compound; space group; system; theory; remark; result; experiment
YZn; Fm-3m; -; DFT-PBEsol; -; volume 24.7 Å³ per atom; YZn (Pm-3m): volume 22.90 Å³/atom (diffraction)
PbSiP₂; R3m; +0.8% biaxial strain parallel to (0001); PET-MAD-S 1.6+D3(BJ) (machine-learned potential); -; volume 26.9 Å³ per atom; -
cubic Sr₂NiWO₆; Fm-3m; -1.6% biaxial strain parallel to (111); DFT-PBEsol; doubtful; electron effective mass m* 0.65 m₀; -
CdGeAs₂; Cm; -; DFT-r2SCAN; doubtful: it includes the strain energy of another functional's geometry; energy relative to the I-42d ordering 131.0 meV/atom; -